{"compound": "half-Heusler RuNbSb", "method": "GW (G0W0 from PBE)", "computed band gap [eV]": 0.59}
{"compound": "cubic aluminum antimonide", "expt.": "band gap = 1.6 eV", "method": "HSE06@PBE", "computed band gap [eV]": 1.76}
{"compound": "CrB-type nickel monoboride", "expt.": "band gap = 0 eV (metallic, no gap)", "method": "revPBE", "computed band gap [eV]": 0.00}
{"compound": "rock salt strontium sulfide", "system": "+1.2% (001) biaxial strain", "expt.": "unstrained SrS (Fm-3m): band gap = 4.1 eV", "method": "PW91", "computed band gap [eV]": 2.44}